| Formula | Space group | Method | Cell volume per atom [A^3/atom] | experiment |
|---|---|---|---|---|
| PdTl | P63/mmc | DFT (r2SCAN) | 19.8 | - |
| Nb2 P5 Si2 | No. 160 | r2SCAN+D4 | 18.5 | - |
| C1 Ta1 | No. 194 | r2SCAN+rVV10 | 11.0 | C1 Ta1 (Fm-3m): volume 11.04 Å³/atom (diffraction) |
| Bi1 Ni1 O3 | No. 11 | r2SCAN+U | 11.6 | - |